CuC32N8Cl16 (C2/m): calculated and measured properties

Volume
- calculated, r2SCAN+rVV10: 14.56 Å³/atom
- experiment: 14.98 Å³/atom (295 K, diffraction)